Computed values

* AgInAs₂O₇ (C2/c, monoclinic): r²SCAN with spin–orbit coupling r2SCAN gap with the coupling 1.46 eV
* C₂H₅N₅ (P3₁, trigonal): r²SCAN+rVV10 volume 8.5 Å³ per atom [measured: volume = 8.86 Å³/atom (294 K, diffraction)]